Relaxed structures from a DFT study of interstitial Mo in ZnO (P63mc)

They can include metastable forms and reference structures, such as a clean host or a free molecule. Learned potentials proposed many of the starting structures, and made any amorphous part.

A periodic cell (MoO36Zn36, charge +1, net moment 1 μB), relaxed in HSE06 with forces of up to 0.24 eV/Å left:
73
Lattice="9.7064 0 0 4.8532 8.406 0 0 0 10.4233" pbc="T T T"
Zn 3.265 1.876 0.035
Zn 6.453 1.879 0.037
Zn 8.108 4.589 0.024
Zn 11.317 4.591 0.024
Zn 4.856 4.705 0.015
Mo 9.713 0.196 0.811
O 6.474 7.568 1.927
O 12.945 7.575 1.914
O 3.257 1.902 2.004
O 6.465 1.904 2.004
O 4.858 4.726 1.975
O 8.109 4.656 1.985
O 11.315 4.659 1.985
O 9.71 7.485 1.962
O 9.72 1.717 2.217
Zn 4.86 0.945 2.615
Zn 9.712 3.667 2.605
Zn 3.262 3.768 2.617
Zn 6.452 3.77 2.619
Zn 8.107 6.534 2.588
Zn 11.315 6.537 2.585
Zn 4.851 6.526 2.674
Zn 1.772 0.999 2.836
Zn 7.952 1.004 2.832
O 8.081 6.55 4.545
O 11.339 6.552 4.543
O 4.859 0.953 4.579
O 3.273 3.745 4.58
O 6.441 3.746 4.582
O 9.711 3.692 4.597
O 4.855 6.56 4.609
O 1.649 0.941 4.763
O 8.07 0.942 4.759
Zn 8.08 4.666 5.121
Zn 11.343 4.668 5.118
Zn 9.711 7.489 5.15
Zn 3.294 1.912 5.272
Zn 6.426 1.912 5.271
Zn 9.713 1.863 5.313
Zn 4.857 4.692 5.264
Zn 6.486 7.444 5.256
Zn 12.934 7.447 5.258
O 11.369 4.65 7.087
O 8.052 4.651 7.09
O 9.708 7.494 7.122
O 3.269 1.887 7.238
O 6.45 1.888 7.239
O 4.856 4.707 7.248
O 6.487 7.428 7.238
O 12.93 7.429 7.241
O 9.713 1.844 7.39
Zn 9.71 3.845 7.632
Zn 8.146 6.49 7.714
Zn 11.269 6.488 7.711
Zn 1.716 0.878 7.775
Zn 4.858 0.915 7.849
Zn 8.003 0.881 7.776
Zn 3.241 3.755 7.838
Zn 6.471 3.756 7.839
Zn 4.856 6.556 7.865
O 9.712 3.866 9.627
Zn 9.72 2.04 9.673
O 8.245 6.394 9.687
O 11.167 6.395 9.686
O 1.701 0.819 9.833
O 8.014 0.815 9.835
O 4.86 0.918 9.822
O 3.255 3.746 9.818
O 6.459 3.748 9.82
O 4.851 6.709 9.924
Zn 6.772 7.289 10.283
Zn 12.64 7.291 10.271
Zn 9.706 7.474 10.421

A periodic cell (MoO36Zn36, charge +1, net moment 3 μB), relaxed in HSE06 with forces of up to 0.30 eV/Å left:
73
Lattice="9.7064 0 0 4.8532 8.406 0 0 0 10.4233" pbc="T T T"
Zn 3.249 1.878 0.039
Zn 6.466 1.876 0.04
Zn 8.102 4.598 0.032
Zn 11.317 4.596 0.03
Zn 4.857 4.681 0.018
Zn 9.708 7.484 0.004
Mo 9.698 0.156 0.831
O 6.396 7.577 1.918
O 13.027 7.572 1.92
O 3.248 1.884 2.003
O 6.475 1.885 2.003
O 4.86 4.692 1.975
O 8.099 4.667 1.989
O 11.328 4.666 1.987
O 9.712 7.487 1.964
O 9.716 1.724 2.135
Zn 4.861 0.946 2.62
Zn 3.259 3.749 2.621
Zn 6.46 3.75 2.622
Zn 9.713 3.691 2.582
Zn 8.108 6.54 2.584
Zn 11.313 6.538 2.584
Zn 4.86 6.45 2.735
Zn 1.762 1.015 2.856
Zn 7.959 1.015 2.855
O 8.072 6.559 4.534
O 11.349 6.559 4.534
O 4.858 0.954 4.584
O 3.272 3.737 4.583
O 6.443 3.736 4.585
O 9.711 3.701 4.568
O 4.857 6.54 4.651
O 1.636 0.94 4.772
O 8.08 0.94 4.772
Zn 8.077 4.671 5.106
Zn 11.346 4.671 5.106
Zn 9.711 7.486 5.143
Zn 3.295 1.907 5.277
Zn 6.423 1.907 5.279
Zn 9.712 1.89 5.305
Zn 4.859 4.664 5.285
Zn 6.486 7.441 5.271
Zn 12.937 7.44 5.272
O 8.04 4.662 7.078
O 11.38 4.661 7.078
O 9.71 7.499 7.114
O 3.261 1.883 7.251
O 6.455 1.883 7.253
O 4.858 4.696 7.263
O 6.481 7.43 7.258
O 12.939 7.429 7.26
O 9.712 1.869 7.382
Zn 9.71 3.91 7.619
Zn 1.711 0.877 7.742
Zn 8.004 0.875 7.741
Zn 8.152 6.496 7.703
Zn 11.267 6.496 7.705
Zn 3.236 3.755 7.842
Zn 6.477 3.754 7.844
Zn 4.857 0.914 7.851
Zn 4.857 6.54 7.872
Zn 9.71 2.057 9.489
O 9.707 3.884 9.639
O 8.261 6.401 9.677
O 11.157 6.402 9.68
O 4.856 0.933 9.825
O 3.247 3.739 9.819
O 6.465 3.738 9.821
O 1.568 0.857 9.902
O 8.145 0.853 9.9
O 4.855 6.71 9.946
Zn 6.77 7.266 10.255
Zn 12.652 7.267 10.257

A periodic cell (MoO36Zn36, charge +2, net moment 4 μB), relaxed in HSE06 with forces of up to 0.26 eV/Å left:
73
Lattice="9.7064 0 0 4.8532 8.406 0 0 0 10.4233" pbc="T T T"
Zn 3.243 1.875 0.038
Zn 6.474 1.872 0.037
Zn 8.104 4.602 0.031
Zn 11.315 4.599 0.029
Zn 4.859 4.669 0.016
Zn 9.71 7.486 0.005
Mo 9.713 0.154 0.844
O 6.39 7.572 1.918
O 13.035 7.57 1.914
O 3.241 1.881 2.001
O 6.478 1.879 2.001
O 4.858 4.688 1.972
O 8.096 4.67 1.987
O 11.325 4.67 1.986
O 9.71 7.485 1.965
O 9.713 1.729 2.129
Zn 4.858 0.948 2.62
Zn 3.256 3.747 2.621
Zn 6.457 3.745 2.621
Zn 9.71 3.695 2.586
Zn 8.102 6.542 2.587
Zn 11.318 6.543 2.585
Zn 4.857 6.441 2.741
Zn 1.758 1.015 2.857
Zn 7.958 1.012 2.858
O 8.075 6.563 4.537
O 11.35 6.563 4.535
O 4.86 0.958 4.583
O 3.272 3.739 4.581
O 6.446 3.738 4.582
O 9.712 3.704 4.572
O 4.86 6.541 4.652
O 1.638 0.943 4.77
O 8.081 0.942 4.772
Zn 8.078 4.675 5.105
Zn 11.349 4.675 5.107
Zn 9.714 7.492 5.145
Zn 3.298 1.912 5.279
Zn 6.424 1.911 5.28
Zn 9.713 1.892 5.305
Zn 4.861 4.664 5.285
Zn 6.487 7.444 5.269
Zn 12.94 7.441 5.271
O 8.042 4.662 7.079
O 11.374 4.661 7.08
O 9.708 7.497 7.118
O 3.258 1.88 7.253
O 6.455 1.879 7.255
O 4.857 4.691 7.262
O 6.481 7.43 7.26
O 12.938 7.427 7.262
O 9.71 1.869 7.385
Zn 9.707 3.914 7.624
Zn 1.71 0.875 7.729
Zn 8.003 0.873 7.727
Zn 8.15 6.495 7.708
Zn 11.264 6.495 7.708
Zn 3.232 3.753 7.84
Zn 6.477 3.751 7.842
Zn 4.855 0.912 7.853
Zn 4.857 6.534 7.863
Zn 9.709 2.056 9.479
O 9.708 3.873 9.645
O 8.25 6.413 9.686
O 11.169 6.413 9.687
O 4.856 0.932 9.829
O 3.242 3.737 9.82
O 6.473 3.735 9.822
O 1.546 0.86 9.904
O 8.168 0.856 9.903
O 4.858 6.7 9.942
Zn 12.665 7.263 10.246
Zn 6.76 7.272 10.254

A periodic cell (MoO36Zn36, charge +6), relaxed in DD-RSH-CAM with forces of up to 0.41 eV/Å left:
73
Lattice="9.7064 0 0 4.8532 8.406 0 0 0 10.4233" pbc="T T T"
Zn 6.573 1.963 0
Zn 4.963 4.772 0.007
Zn 11.201 4.772 0.006
O 3.211 2.081 1.316
Zn 3.227 0.247 1.735
O 6.456 1.873 1.94
O 9.693 1.875 1.938
O 8.077 4.604 1.908
O 4.856 4.688 1.935
O 11.298 4.69 1.934
O 12.931 7.505 1.956
O 6.54 7.571 1.975
O 9.616 7.573 1.972
Zn 8.076 0.975 2.546
Zn 3.223 3.846 2.526
Zn 6.456 3.731 2.599
Zn 9.696 3.734 2.598
Zn 4.764 6.492 2.601
Zn 11.389 6.494 2.601
Zn 8.072 6.277 2.742
Zn 0.978 0.712 2.984
Zn 5.475 0.704 2.99
O 8.078 0.977 4.514
O 3.224 3.749 4.498
O 6.471 3.766 4.547
O 9.686 3.766 4.548
O 4.856 6.603 4.525
O 11.302 6.604 4.526
O 8.078 6.538 4.612
O 1.59 0.936 4.745
O 4.859 0.934 4.75
Zn 3.224 1.901 4.855
Zn 4.877 4.721 5.123
Zn 11.28 4.722 5.124
Zn 12.933 7.522 5.183
Zn 6.559 1.976 5.269
Zn 9.6 1.974 5.269
Zn 8.078 4.66 5.253
Zn 6.468 7.383 5.286
Zn 9.688 7.38 5.287
O 4.862 4.705 7.104
O 11.289 4.707 7.106
O 12.93 7.511 7.145
O 6.475 1.915 7.211
O 9.673 1.916 7.211
O 8.076 4.697 7.206
O 6.471 7.471 7.242
O 9.681 7.473 7.243
Zn 1.516 0.914 7.537
Zn 4.921 0.917 7.525
Zn 3.222 3.896 7.504
Zn 8.074 0.937 7.817
Zn 6.46 3.79 7.791
Zn 9.691 3.79 7.791
Zn 8.076 6.527 7.838
Zn 4.803 6.558 7.76
Zn 11.349 6.56 7.76
O 3.22 1.923 7.886
O 1.703 1.016 9.844
O 8.079 0.953 9.793
O 3.234 3.747 9.755
O 6.442 3.76 9.767
O 9.721 3.762 9.767
O 4.807 6.563 9.755
O 8.082 6.601 9.847
O 11.352 6.563 9.754
O 4.734 1.036 9.855
Mo 3.218 1.983 9.89
Zn 6.398 7.348 10.348
Zn 9.588 1.964 10.42
Zn 8.08 4.673 10.368
Zn 9.762 7.349 10.35
Zn 12.932 7.509 10.405

A periodic cell (MoO36Zn36, charge +5, net moment 1 μB), relaxed in DD-RSH-CAM with forces of up to 0.36 eV/Å left:
73
Lattice="9.7064 0 0 4.8532 8.406 0 0 0 10.4233" pbc="T T T"
Zn 9.559 1.969 0
Zn 4.912 4.729 0.002
O 3.232 2.072 1.386
Zn 3.257 0.254 1.686
O 6.485 1.891 1.94
O 9.683 1.891 1.945
O 8.082 4.619 1.916
O 4.86 4.697 1.943
O 11.304 4.699 1.937
O 12.939 7.51 1.958
O 6.558 7.574 1.981
O 9.633 7.558 1.972
Zn 3.226 3.781 2.487
Zn 8.082 0.973 2.562
Zn 6.457 3.746 2.597
Zn 9.707 3.752 2.596
Zn 4.772 6.496 2.603
Zn 11.392 6.497 2.601
Zn 8.092 6.301 2.739
Zn 5.436 0.749 2.945
Zn 1.044 0.761 2.949
O 8.074 0.975 4.529
O 3.227 3.744 4.478
O 4.856 6.596 4.531
O 11.31 6.598 4.533
O 6.471 3.764 4.553
O 9.69 3.77 4.551
O 8.086 6.541 4.618
O 1.593 0.942 4.741
O 4.861 0.935 4.721
Zn 3.233 1.909 4.909
Zn 4.861 4.707 5.128
Zn 11.302 4.711 5.128
Zn 12.936 7.519 5.189
Zn 6.539 1.965 5.274
Zn 9.6 1.973 5.262
Zn 8.079 4.66 5.252
Zn 6.468 7.388 5.275
Zn 9.7 7.401 5.287
O 4.862 4.708 7.104
O 11.297 4.706 7.105
O 6.476 1.911 7.212
O 9.669 1.917 7.206
O 8.077 4.698 7.207
O 6.47 7.468 7.231
O 9.692 7.469 7.237
O 12.936 7.513 7.152
Zn 1.526 0.92 7.517
Zn 4.93 0.91 7.646
Zn 3.228 3.902 7.61
Zn 8.073 0.942 7.822
O 3.214 1.91 7.812
Zn 6.457 3.786 7.796
Zn 9.699 3.793 7.793
Zn 8.082 6.533 7.834
Zn 4.81 6.554 7.766
Zn 11.351 6.554 7.76
O 3.232 3.79 9.73
O 1.623 0.984 9.847
O 4.754 0.998 9.812
O 8.051 0.957 9.798
O 6.443 3.764 9.772
O 9.718 3.768 9.77
O 4.799 6.548 9.76
O 8.082 6.605 9.844
O 11.353 6.558 9.751
Mo 3.135 1.937 9.866
Zn 9.77 7.393 10.32
Zn 6.496 1.942 10.409
Zn 8.078 4.679 10.373
Zn 11.245 4.749 10.421
Zn 6.39 7.331 10.358
Zn 12.928 7.51 10.404

A periodic cell (MoO36Zn36, charge +4, net moment 2 μB), relaxed in DD-RSH-CAM with forces of up to 0.24 eV/Å left:
73
Lattice="9.7064 0 0 4.8532 8.406 0 0 0 10.4233" pbc="T T T"
Zn 6.554 1.954 0.012
Zn 9.599 1.955 0.012
Zn 4.9 4.715 0.037
Zn 11.258 4.719 0.036
Zn 8.078 8.311 1.225
O 3.222 1.793 1.724
O 8.076 4.667 1.936
O 6.494 7.514 1.95
O 9.662 7.514 1.948
O 12.93 7.491 1.949
O 6.495 1.911 1.958
O 9.658 1.912 1.957
O 4.846 4.68 1.978
O 11.307 4.68 1.977
Zn 3.223 3.756 2.53
Zn 8.077 0.94 2.607
Zn 6.473 3.759 2.618
Zn 9.678 3.76 2.618
Zn 4.797 6.536 2.611
Zn 11.355 6.536 2.611
Zn 1.413 0.996 2.715
Zn 5.035 0.994 2.717
Zn 8.071 6.34 2.8
O 3.225 3.741 4.521
O 1.602 0.966 4.639
O 4.849 0.964 4.639
O 8.079 0.966 4.561
O 6.482 3.772 4.574
O 9.675 3.773 4.574
O 4.852 6.575 4.554
O 11.306 6.575 4.554
O 8.079 6.562 4.672
Zn 3.226 1.902 4.974
Zn 4.862 4.699 5.14
Zn 11.296 4.7 5.141
Zn 6.516 1.932 5.222
Zn 9.642 1.933 5.222
Zn 6.441 7.469 5.242
Zn 9.718 7.467 5.244
Zn 12.933 7.511 5.17
Zn 8.079 4.672 5.289
O 4.853 4.684 7.121
O 11.298 4.684 7.123
O 12.929 7.517 7.137
O 6.474 1.92 7.189
O 9.676 1.921 7.189
O 6.453 7.49 7.226
O 9.7 7.489 7.228
O 8.076 4.729 7.254
Zn 1.504 0.928 7.692
Zn 4.94 0.928 7.693
Zn 3.223 3.887 7.675
Zn 4.796 6.54 7.716
Zn 11.356 6.54 7.715
Zn 8.075 0.953 7.79
O 3.222 1.909 7.829
Zn 6.458 3.783 7.804
Zn 9.693 3.784 7.804
Zn 8.075 6.581 7.821
O 4.745 6.495 9.709
O 11.414 6.498 9.706
O 1.608 0.951 9.845
O 4.836 0.953 9.846
O 8.076 0.955 9.773
O 3.226 3.789 9.821
O 6.461 3.785 9.789
O 9.699 3.786 9.789
Mo 3.222 1.935 9.913
O 8.078 6.716 9.903
Zn 6.266 7.374 10.27
Zn 9.89 7.373 10.269
Zn 8.079 4.731 10.397
Zn 12.933 7.512 10.408

A periodic cell (MoO36Zn36, charge +3, net moment 3 μB), relaxed in DD-RSH-CAM:
73
Lattice="9.7064 0 0 4.8532 8.406 0 0 0 10.4233" pbc="T T T"
Zn 4.914 4.661 0.049
Zn 8.067 4.659 0.05
Zn 11.34 4.681 0.035
Zn 6.49 7.336 0.044
Zn 3.301 1.849 0.059
Zn 9.673 1.849 0.064
O 6.485 1.887 1.845
O 9.697 7.398 1.885
O 12.98 7.399 1.885
O 4.881 4.642 2.03
O 8.094 4.641 2.031
O 11.337 4.678 2.026
O 6.487 7.38 2.021
O 3.282 1.844 2.173
O 9.686 1.844 2.171
Zn 1.629 0.83 2.332
Zn 5.016 0.815 2.429
Zn 7.957 0.817 2.431
Zn 3.25 3.803 2.54
Zn 11.338 6.576 2.516
Zn 6.486 3.691 2.625
Zn 9.722 3.799 2.552
Zn 4.853 6.501 2.644
Zn 8.118 6.499 2.644
Zn 3.41 1.738 4.319
Zn 9.559 1.735 4.341
O 5.006 0.841 4.439
O 7.962 0.841 4.44
O 11.338 6.686 4.494
O 6.487 3.702 4.602
O 4.868 6.497 4.62
O 8.107 6.497 4.62
O 1.632 0.978 4.675
O 3.122 3.645 4.693
O 9.855 3.642 4.691
Zn 11.341 4.951 5.054
Zn 6.483 1.849 5.234
Zn 4.869 4.622 5.243
Zn 8.106 4.623 5.242
Zn 9.689 7.479 5.222
Zn 12.991 7.477 5.22
Zn 6.488 7.425 5.27
Mo 1.64 2.634 6.072
O 11.344 4.492 7.119
O 6.485 1.826 7.195
O 4.864 4.631 7.2
O 8.112 4.63 7.199
O 6.488 7.445 7.236
O 9.718 7.447 7.18
O 12.961 7.446 7.179
O 3.084 1.893 7.331
O 9.888 1.886 7.314
Zn 4.822 0.925 7.769
Zn 8.146 0.923 7.768
Zn 6.487 3.708 7.812
Zn 4.869 6.495 7.812
Zn 8.104 6.494 7.814
Zn 11.339 6.528 7.78
Zn 3.358 3.761 8.01
Zn 9.618 3.754 8.002
Zn 1.631 0.746 8.136
O 11.341 6.487 9.73
O 4.841 0.912 9.762
O 8.135 0.912 9.759
O 6.49 3.734 9.778
O 4.88 6.489 9.779
O 8.098 6.487 9.78
O 3.26 3.717 9.94
O 9.718 3.714 9.932
O 1.633 0.887 10.084
Zn 6.489 1.856 10.29
Zn 9.715 7.426 10.329
Zn 12.969 7.427 10.329

A periodic cell (MoO36Zn36, charge +2, net moment 2 μB), relaxed in DD-RSH-CAM with forces of up to 0.20 eV/Å left:
73
Lattice="9.7064 0 0 4.8532 8.406 0 0 0 10.4233" pbc="T T T"
Zn 3.23 1.835 0.004
Zn 9.679 1.828 0.032
Zn 6.481 1.87 0.035
Zn 4.793 4.609 0.014
Zn 11.315 4.644 0.004
Zn 12.968 7.443 0.035
Zn 8.799 6.932 1.403
O 10.371 7.831 1.503
O 3.215 1.752 1.988
O 9.711 1.845 2.006
O 6.513 1.892 1.997
O 4.729 4.572 1.993
O 11.238 4.671 1.988
O 13.005 7.459 1.997
O 7.945 4.591 2.053
O 6.351 7.348 2.052
Zn 1.58 0.901 2.65
Zn 4.909 0.943 2.599
Zn 8.086 0.907 2.61
Zn 3.114 3.64 2.59
Zn 9.682 3.682 2.649
Zn 11.38 6.542 2.597
Zn 6.263 3.608 2.699
Zn 4.659 6.382 2.699
Mo 7.391 6.106 3.089
O 1.57 0.845 4.616
O 4.822 0.87 4.57
O 8.069 0.897 4.583
O 3.187 3.682 4.56
O 9.628 3.701 4.615
O 11.272 6.506 4.568
O 6.425 3.704 4.661
O 4.823 6.476 4.66
O 7.974 6.447 4.856
Zn 3.189 1.821 5.178
Zn 6.456 1.802 5.203
Zn 9.671 1.823 5.239
Zn 11.283 4.616 5.177
Zn 9.7 7.444 5.247
Zn 12.897 7.454 5.202
Zn 4.775 4.6 5.28
Zn 8.049 4.458 5.455
Zn 6.288 7.504 5.456
O 3.169 1.839 7.143
O 11.288 4.589 7.142
O 9.689 1.832 7.214
O 6.489 1.859 7.162
O 4.806 4.617 7.239
O 12.965 7.455 7.161
O 9.715 7.452 7.252
O 8.072 4.638 7.37
O 6.456 7.435 7.37
Zn 4.826 1.001 7.678
Zn 11.39 6.443 7.678
Zn 8.07 0.898 7.835
Zn 3.184 3.68 7.836
Zn 1.593 0.938 7.878
Zn 6.406 3.683 7.874
Zn 9.721 3.674 7.878
Zn 4.795 6.47 7.874
Zn 8.104 6.521 7.864
O 4.859 1.089 9.642
O 11.481 6.427 9.641
O 8.067 0.897 9.815
O 3.19 3.684 9.809
O 6.444 3.738 9.841
O 4.859 6.475 9.841
O 1.601 0.897 9.858
O 9.688 3.703 9.858
Zn 10.104 7.677 9.888
O 8.211 6.586 9.965
Zn 8.062 4.599 10.352
Zn 6.414 7.447 10.351

A periodic cell (MoO36Zn36, charge +1, net moment 1 μB), relaxed in DD-RSH-CAM with forces of up to 0.13 eV/Å left:
73
Lattice="9.7064 0 0 4.8532 8.406 0 0 0 10.4233" pbc="T T T"
Zn 3.259 1.881 0.034
Zn 6.458 1.88 0.035
Zn 8.11 4.597 0.021
Zn 11.312 4.598 0.02
Zn 4.856 4.71 0.019
Zn 9.706 7.472 0.001
Mo 9.708 0.191 0.825
O 6.473 7.56 1.932
O 12.947 7.564 1.925
O 3.253 1.897 2.005
O 6.468 1.898 2.005
O 4.858 4.72 1.979
O 8.108 4.653 1.987
O 11.316 4.655 1.986
O 9.711 7.48 1.966
O 9.717 1.718 2.215
Zn 4.86 0.942 2.609
Zn 9.712 3.67 2.609
Zn 3.26 3.764 2.615
Zn 6.455 3.765 2.616
Zn 8.103 6.532 2.589
Zn 11.318 6.534 2.588
Zn 4.854 6.522 2.669
Zn 1.768 0.988 2.833
Zn 7.953 0.991 2.83
O 11.338 6.547 4.55
O 4.858 0.949 4.577
O 3.271 3.743 4.581
O 6.442 3.743 4.583
O 9.71 3.691 4.604
O 8.082 6.545 4.551
O 4.855 6.554 4.609
O 1.65 0.939 4.766
O 8.068 0.939 4.763
Zn 8.078 4.663 5.128
Zn 11.344 4.664 5.127
Zn 9.71 7.486 5.154
Zn 3.296 1.91 5.267
Zn 6.423 1.908 5.268
Zn 9.712 1.86 5.31
Zn 4.857 4.687 5.259
Zn 6.484 7.439 5.252
Zn 12.937 7.441 5.254
O 8.053 4.656 7.098
O 11.369 4.655 7.096
O 9.71 7.493 7.126
O 3.275 1.892 7.234
O 6.445 1.891 7.236
O 4.857 4.708 7.246
O 6.49 7.429 7.238
O 12.929 7.428 7.242
O 9.712 1.853 7.404
Zn 9.71 3.857 7.642
Zn 8.147 6.493 7.721
Zn 11.271 6.491 7.72
Zn 1.725 0.879 7.753
Zn 7.994 0.879 7.756
Zn 3.245 3.758 7.838
Zn 6.469 3.758 7.839
Zn 4.859 0.917 7.851
Zn 4.857 6.557 7.859
Zn 9.716 2.006 9.601
O 9.71 3.848 9.642
O 8.236 6.407 9.696
O 11.178 6.408 9.696
O 1.676 0.845 9.819
O 8.039 0.841 9.821
O 4.858 0.921 9.827
O 3.255 3.751 9.821
O 6.459 3.751 9.823
O 4.853 6.716 9.923
Zn 6.762 7.311 10.282
Zn 12.655 7.312 10.275

A periodic cell (MoO36Zn36, charge +1, net moment 3 μB), relaxed in DD-RSH-CAM with forces of up to 0.29 eV/Å left:
73
Lattice="9.7064 0 0 4.8532 8.406 0 0 0 10.4233" pbc="T T T"
Zn 3.245 1.876 0.044
Zn 6.469 1.875 0.044
Zn 8.107 4.607 0.026
Zn 11.311 4.606 0.024
Zn 4.855 4.671 0.022
Zn 9.708 7.476 0.003
Mo 9.712 0.164 0.827
O 6.381 7.574 1.907
O 13.043 7.574 1.906
O 3.245 1.878 2.009
O 6.476 1.877 2.009
O 4.859 4.683 1.979
O 8.099 4.666 1.988
O 11.326 4.666 1.987
O 9.711 7.481 1.967
O 9.715 1.72 2.133
Zn 4.86 0.944 2.619
Zn 3.256 3.744 2.619
Zn 6.461 3.744 2.62
Zn 9.712 3.696 2.592
Zn 8.103 6.54 2.586
Zn 11.319 6.539 2.585
Zn 4.859 6.442 2.736
Zn 1.754 1.008 2.85
Zn 7.966 1.01 2.852
O 8.072 6.56 4.536
O 11.348 6.559 4.535
O 4.858 0.953 4.585
O 3.269 3.736 4.584
O 6.446 3.735 4.584
O 9.711 3.701 4.577
O 4.857 6.536 4.652
O 1.635 0.941 4.769
O 8.081 0.94 4.77
Zn 8.075 4.672 5.111
Zn 11.347 4.672 5.112
Zn 9.711 7.488 5.146
Zn 3.293 1.905 5.276
Zn 6.425 1.905 5.277
Zn 9.713 1.888 5.312
Zn 4.858 4.66 5.282
Zn 6.484 7.442 5.268
Zn 12.937 7.441 5.269
O 8.045 4.668 7.082
O 11.375 4.667 7.083
O 9.71 7.499 7.118
O 3.26 1.881 7.25
O 6.457 1.881 7.252
O 4.858 4.692 7.263
O 6.483 7.433 7.258
O 12.937 7.432 7.259
O 9.712 1.876 7.398
Zn 9.709 3.915 7.629
Zn 1.71 0.877 7.735
Zn 8.008 0.876 7.733
Zn 8.151 6.5 7.708
Zn 11.268 6.499 7.71
Zn 3.235 3.754 7.841
Zn 6.478 3.754 7.842
Zn 4.857 0.918 7.853
Zn 4.857 6.539 7.857
Zn 9.711 2.046 9.482
O 9.707 3.871 9.644
O 8.249 6.413 9.683
O 11.167 6.413 9.685
O 4.856 0.929 9.832
O 3.239 3.738 9.822
O 6.472 3.738 9.824
O 1.545 0.861 9.901
O 8.17 0.859 9.902
O 4.855 6.714 9.946
Zn 6.755 7.28 10.237
Zn 12.663 7.281 10.234

A periodic cell (MoO36Zn36, charge +2, net moment 4 μB), relaxed in DD-RSH-CAM with forces of up to 0.34 eV/Å left:
73
Lattice="9.7064 0 0 4.8532 8.406 0 0 0 10.4233" pbc="T T T"
Zn 3.246 1.878 0.044
Zn 6.47 1.876 0.044
Zn 8.11 4.607 0.025
Zn 11.31 4.606 0.024
Zn 4.858 4.666 0.021
Zn 9.711 7.477 0.003
Mo 9.706 0.168 0.828
O 6.381 7.575 1.904
O 13.041 7.573 1.905
O 3.243 1.876 2.009
O 6.476 1.875 2.009
O 4.859 4.683 1.978
O 8.098 4.667 1.986
O 11.324 4.667 1.986
O 9.71 7.481 1.966
O 9.713 1.72 2.142
Zn 4.858 0.944 2.62
Zn 3.254 3.743 2.619
Zn 6.461 3.742 2.619
Zn 9.711 3.697 2.595
Zn 8.105 6.538 2.588
Zn 11.314 6.537 2.587
Zn 4.857 6.441 2.732
Zn 1.754 1.011 2.854
Zn 7.963 1.009 2.854
O 8.074 6.561 4.537
O 11.349 6.56 4.537
O 4.858 0.954 4.585
O 3.268 3.737 4.583
O 6.448 3.736 4.583
O 9.711 3.704 4.581
O 4.858 6.539 4.647
O 1.636 0.94 4.771
O 8.081 0.939 4.772
Zn 8.075 4.673 5.115
Zn 11.349 4.673 5.115
Zn 9.712 7.489 5.151
Zn 3.294 1.907 5.275
Zn 6.423 1.907 5.276
Zn 9.712 1.889 5.303
Zn 4.859 4.66 5.278
Zn 6.486 7.44 5.267
Zn 12.938 7.439 5.269
O 8.045 4.668 7.087
O 11.374 4.667 7.087
O 9.71 7.496 7.125
O 3.259 1.88 7.251
O 6.456 1.88 7.252
O 4.857 4.691 7.26
O 6.483 7.432 7.258
O 12.938 7.43 7.261
O 9.711 1.874 7.397
Zn 9.709 3.916 7.629
Zn 1.709 0.876 7.721
Zn 8.006 0.875 7.719
Zn 8.151 6.499 7.713
Zn 11.268 6.498 7.714
Zn 3.236 3.753 7.839
Zn 6.477 3.752 7.841
Zn 4.856 0.918 7.853
Zn 4.858 6.536 7.853
Zn 9.709 2.041 9.473
O 9.709 3.865 9.646
O 8.245 6.418 9.692
O 11.177 6.419 9.693
O 4.857 0.929 9.833
O 3.239 3.739 9.822
O 6.475 3.738 9.823
O 1.543 0.864 9.902
O 8.17 0.863 9.899
O 4.858 6.708 9.942
Zn 6.749 7.285 10.235
Zn 12.678 7.282 10.231

A periodic cell (MoO36Zn36, charge +3, net moment 3 μB), relaxed in HSE06 with forces of up to 0.23 eV/Å left:
73
Lattice="9.7064 0 0 4.8532 8.406 0 0 0 10.4233" pbc="T T T"
Zn 9.642 1.799 0.187
Zn 11.37 4.789 0.193
Zn 3.412 1.785 0.318
O 4.864 4.645 1.938
O 8.141 4.656 1.912
O 6.512 7.5 1.938
O 6.518 1.845 1.959
O 9.762 7.466 1.963
O 12.951 7.483 1.959
O 9.731 1.862 2.113
O 11.354 4.676 2.12
O 3.282 1.855 2.259
Zn 6.512 3.717 2.505
Zn 4.873 6.542 2.466
Zn 8.137 6.535 2.509
Zn 9.704 3.75 2.64
Zn 1.617 0.891 2.675
Zn 4.979 0.877 2.652
Zn 8.085 0.904 2.66
Zn 3.287 3.779 2.669
Zn 11.362 6.582 2.661
O 4.843 6.569 4.447
O 6.531 3.691 4.484
O 8.173 6.541 4.489
O 4.94 0.905 4.63
O 8.118 0.926 4.637
O 9.709 3.755 4.632
O 11.363 6.553 4.64
O 1.631 0.911 4.771
O 3.281 3.771 4.772
Zn 3.332 1.833 4.948
Zn 5.043 4.759 5.028
Zn 6.508 7.304 5.036
Zn 8.063 4.706 5.117
Zn 6.52 1.881 5.249
Zn 9.661 1.917 5.162
Zn 11.275 4.721 5.15
Zn 12.992 7.467 5.233
Zn 9.737 7.457 5.252
Zn 3.437 3.827 6.942
Zn 1.657 0.733 6.972
O 5.012 4.759 7.044
O 7.962 4.758 7.095
O 6.487 7.309 7.051
O 6.514 1.858 7.221
O 9.747 7.461 7.225
O 12.976 7.466 7.207
O 3.213 1.9 7.285
O 9.847 1.945 7.298
O 11.342 4.532 7.296
Zn 9.462 3.893 7.666
Zn 8.136 0.922 7.845
Zn 6.453 3.715 7.83
Zn 4.869 6.539 7.848
Zn 11.371 6.522 7.846
Zn 8.112 6.581 7.834
Zn 4.903 0.92 7.874
Mo 1.763 2.738 8.677
O 9.858 3.668 9.733
O 4.886 0.935 9.838
O 8.136 0.934 9.8
O 6.503 3.734 9.784
O 4.898 6.534 9.803
O 8.126 6.545 9.787
O 11.366 6.526 9.803
O 1.692 1.095 9.921
O 3.155 3.621 9.922
Zn 6.519 1.862 10.418
Zn 4.85 4.641 10.368
Zn 8.11 4.68 10.384
Zn 6.513 7.522 10.37
Zn 9.757 7.466 10.421
Zn 12.975 7.475 10.418
